{"formula": "Sn", "sg": "P6₃/mmc, no. 194", "xc": "LDA", "lowest optical phonon at the zone centre (negative if imaginary) [cm⁻¹]": 27.75}
{"formula": "ordered Zr₀.₅Ti₀.₅Si₂", "sg": "Amm2, no. 38", "case": "under 4 GPa", "xc": "PBEsol", "volume [Å³ per atom]": 14.7}
{"formula": "GaAlWO₆", "sg": "P4̄2₁m, no. 113", "xc": "PET-MAD-S 1.6 (machine-learned potential)", "elastic constant C44 [GPa]": 127.6}
{"formula": "SnPbO2", "sg": "P4/nmm", "xc": "HSE06@PBE", "computed band gap [eV]": 1.18}
{"formula": "LiAlS₂", "sg": "P3m1, no. 156", "xc": "PBE", "remark": "doubtful", "hole mass (harmonic mean over directions) [m_e]": 0.978}
{"formula": "PtHgIn", "sg": "P3m1", "case": "P3m1 order with 33% unlike pairs", "xc": "r2SCAN", "density of states within about 0.4 eV of the Fermi level [states/eV per atom]": 0.364, "energy relative to the P3m1 order with 67% unlike pairs [meV/atom]": -14.65}
{"formula": "anatase HfO₂", "case": "-0.5% (001) biaxial strain", "measured": "unstrained HfO2 (monoclinic, P21/c): smallest direct gap = 5.61 eV (powder, 300 K, diffuse reflectance)", "xc": "HSE06@PBE", "computed smallest direct gap [eV]": 6.633}
{"formula": "Al₅Co₃", "sg": "Im3̄m, no. 229", "xc": "LDA", "density of states within about 0.2 eV of the Fermi level [states/eV per atom]": 0.588, "largest spin moment on one atom [μB]": 0.000}
{"formula": "CoSi", "sg": "P2₁3, no. 198", "case": "in the RhSi lattice", "measured": "unstrained CoSi (P213): Debye temperature = 510 K (calorimetric)", "xc": "r2SCAN", "longitudinal speed of sound in a polycrystal [km/s]": 3.893, "transverse speed of sound in a polycrystal [km/s]": 3.139, "elastic Debye temperature [K]": 422.8}
{"formula": "ScGaAl2N4", "sg": "P3m1", "xc": "LDA", "remark": "doubtful", "hole mass (harmonic mean over directions) [m_e]": 0.702}
{"formula": "ScNi₆C₂Te₂", "sg": "Pm, no. 6", "xc": "LDA", "remark": "doubtful: it includes the strain energy of another functional's geometry", "formation energy [eV per atom]": -0.01}
{"formula": "cubic SrF₂", "case": "-2.25% (001) biaxial strain", "measured": "unstrained SrF2 (Fm-3m): volume = 16.26 Å³/atom (diffraction)", "xc": "PBEsol", "volume [Å³ per atom]": 15.5}
{"formula": "Mg₂Cd₂ZnHgTe₆", "sg": "P1, no. 1", "xc": "PBE+D3", "electron effective mass [electron masses]": 0.09}
{"formula": "MgZn2O3", "sg": "P63mc", "case": "at 6 GPa", "measured": "MgZn2O3 (alloy, P63mc): band gap = 3.99 eV (film, optical transmission)", "xc": "PBEsol", "computed band gap [eV]": 1.37}
{"formula": "Sr3Mg3N4", "sg": "P2/m", "xc": "PBE", "mean distance from the Sr site to its first shell of neighbours [Å]": 2.790}
{"formula": "Ge3Si3N8", "sg": "Cc", "case": "at 10 GPa", "xc": "r2SCAN", "lattice constant a [Å]": 7.871, "lattice constant b [Å]": 13.60, "lattice constant c [Å]": 5.693, "density [g/cm³]": 4.513, "mean distance to the nearest neighbour [Å]": 1.728, "shortest distance from Si to its first shell of neighbours [Å]": 1.693}